{"compound": "FeCoB2", "space_group": "Pmc2_1", "method": "r2SCAN", "electronic DOS in a window of about ±0.2 eV centered on the Fermi energy [states/eV per atom]": 0.348, "spin polarisation in the vicinity of the Fermi level [%]": -47.46, "maximum spin magnetic moment on a single atom [μ_B]": 1.473}
{"compound": "HfZrMo2N4", "space_group": "Pmm2", "method": "SevenNet-0 (machine-learned potential)", "minimum optical phonon frequency ω_min at the Γ point (imaginary modes negative) [1/cm]": 78.51}
{"compound": "SnSi7Ge8", "space_group": "Cm", "system": "+2.4% (100) biaxial strain", "method": "PBE", "maximum first-shell bond length around germanium [Å]": 2.684, "out-of-plane strain ε⊥ for the (100) orientation [%]": -0.833}
{"compound": "HgGeO3", "space_group": "R32", "system": "-2% (0001) biaxial strain", "method": "WC", "atomic volume [Å³ per atom]": 11.6}
{"compound": "NbW3Mo2", "space_group": "Amm2", "method": "PBEsol", "electronic DOS in a window of about ±0.2 eV centered on the Fermi energy [states/eV per atom]": 0.450}
{"compound": "ErTaO2S2", "space_group": "R-3m", "method": "PBEsol", "E_form [eV atom⁻¹]": -2.03}
{"compound": "TaSbO5", "space_group": "I4mm", "method": "PBE", "minimum optical phonon frequency ω_min at the Γ point (imaginary modes negative) [1/cm]": -160.8}
{"compound": "Hf2ZrN2", "space_group": "R-3m", "system": "+2.4% (10-10) biaxial strain", "method": "PBE", "out-of-plane strain ε⊥ for the (10-10) orientation [%]": -1.345}
{"compound": "Ag3In3Bi2", "space_group": "Pmm2", "system": "under 4 GPa", "method": "LAK", "atomic volume [Å³ per atom]": 25.0}
{"compound": "TaAlN2", "space_group": "P-3m1", "method": "PBE", "E_form [eV atom⁻¹]": -0.96}
{"compound": "Sc3In3GaN7", "space_group": "R3m", "method": "PET-OMAD-S (machine-learned potential)", "remark": "without LO-TO splitting", "top zone-centre optical mode [1/cm]": 636}
{"compound": "In3GaAsSb3", "space_group": "Cm", "method": "mBJ", "electron effective mass [m0]": 0.03}
{"compound": "alpha-InI3O9", "method": "PBEsol", "static k value": 8.5}
{"compound": "HgAl2Se4", "space_group": "Fd-3m", "method": "PET-OMAD-S (machine-learned potential)", "minimum optical phonon frequency ω_min at the Γ point (imaginary modes negative) [1/cm]": 54.52}
{"compound": "Sr3ZrTi2O9", "space_group": "Cmmm", "system": "biaxially strained by -2.25% in the (001) plane, cell otherwise fixed", "method": "r2SCAN", "calculated minimum direct band gap [eV]": 2.962}
{"compound": "LiZnN", "space_group": "P-43m", "experiment": "LiZnN (F-43m): formation enthalpy = -137 kJ/mol (powder, high-temperature oxide melt drop solution calorimetry)", "method": "LDA", "E_form [eV atom⁻¹]": -0.45}
{"compound": "La2FeAlO6", "space_group": "R-3", "method": "HSE06", "remark": "doubtful: the step to a band edge, which was taken from another method's bands, may not hold here", "calculated band gap [eV]": 3.44}
{"compound": "InGaO3", "space_group": "R3c", "system": "-1.5% biaxial strain in the (0001) plane", "method": "GLLB-SC", "electron effective mass [m0]": 0.25}
{"compound": "NbN", "space_group": "Fm-3m", "experiment": "shear modulus = 165 GPa (Voigt average of elastic constants measured by neutron scattering), Young's modulus = 360 GPa (cubic, 298 K), C11 = 608 GPa (295 K, neutron scattering), C12 = 134 GPa (295 K, neutron scattering), C44 = 117 GPa (295 K, neutron scattering), Poisson's ratio = 0.26 (sound velocity)", "method": "PET-OMAD-S (machine-learned potential)", "G_VRH [GPa]": 167.6, "aggregate Young's modulus Y (VRH) [GPa]": 433.8, "c11 [GPa]": 685.7, "c12 [GPa]": 183.4, "c44 [GPa]": 127.2, "Poisson's ratio (Voigt–Reuss–Hill average)": 0.294}
{"compound": "TiNbCo4", "space_group": "F-43m", "system": "+0.75% (001) biaxial strain", "method": "PBE", "electronic DOS in a window of about ±0.2 eV centered on the Fermi energy [states/eV per atom]": 1.473, "spin polarisation in the vicinity of the Fermi level [%]": -12.94, "maximum spin magnetic moment on a single atom [μ_B]": 0.434, "E_strain [meV/atom]": 1.450, "mean in-plane stress σ∥ (positive = tensile) [GPa]": 2.556}
{"compound": "niobium phosphide (NbP)", "space_group": "P6_3/mmc", "method": "PBE", "remark": "doubtful: it includes the strain energy of another functional's geometry", "E_form [eV atom⁻¹]": -0.80}
{"compound": "BaRuO2Se", "space_group": "P4/mmm", "system": "under 15 GPa", "method": "PBEsol", "remark": "doubtful", "maximum spin magnetic moment on a single atom [μ_B]": 0.751}
{"compound": "ε-ZrH2", "space_group": "I4/mmm", "system": "at 12 GPa", "method": "PW91", "electronic DOS in a window of about ±0.2 eV centered on the Fermi energy [states/eV per atom]": 0.173}
{"compound": "SrFeCO2", "space_group": "P4/mmm", "system": "-2.4% (100) biaxial strain", "method": "PBEsol", "atomic volume [Å³ per atom]": 11.2}